DFT results

zinc-blende cadmium selenide, (001) in-plane biaxial strain of +2% | r2SCAN+rVV10 | mean electron effective mass: 0.09 electron masses [observed: CdSe (F-43m): electron mass 0.119 m_e (film, doped, 10.5 nm, 4.2 K, cyclotron resonance)]
trigonal Pb2GeSe3 in No. 164 | GGA-PBE (remark: doubtful: the gap is so narrow that the bands may be inverted) | mean electron effective mass: 0.11 electron masses
orthorhombic BaPbZr2O6 in No. 38, P = 12 GPa | SCAN | mean electron effective mass: 0.92 electron masses
rhombohedral Na2SbNbO6 in No. 148 | vdW-DF-C09 | mean electron effective mass: 0.48 electron masses
cubic Sr2HfGeO6 in No. 225, lattice fixed to that of Sr2HfSnO6 | r²SCAN | mean electron effective mass: 0.36 electron masses
hexagonal ordered Si0.5Ge0.5 in No. 194 | GGA-PBEsol | mean electron effective mass: 0.17 electron masses
cubic TlI (thallium iodide) in No. 216 | r²SCAN | mean electron effective mass: 0.66 electron masses
InGaO3 in R-3, at 8 GPa | GGA-PBEsol | mean electron effective mass: 0.20 electron masses
monoclinic ordered Ge0.5Si0.5O2 in No. 9 | r²SCAN | mean electron effective mass: 0.52 electron masses
tetragonal KLaSn2O6 in No. 123 | LDA | mean electron effective mass: 0.21 electron masses
TiO2 in P6222, +1% biaxial strain in the (10-10) plane | optB88-vdW | mean electron effective mass: 1.21 electron masses [observed: unstrained TiO2 (anatase, I41/amd): electron mass 1 m_e (single crystal)]
monoclinic Pb5CdTe6 in No. 12 | GGA-PBEsol (remark: doubtful: the gap is so narrow that the bands may be inverted) | mean electron effective mass: 0.17 electron masses